First-principles data

Mg3Zn2O5 (space group I4/mmm) by PBE+D3 -> V/N 10 Å^3/atom
zinc blende ZnSe by PET-OMAD-S (machine-learned potential) -> V/N 22 Å^3/atom [experimental value: volume 22.76 Å³/atom (diffraction)]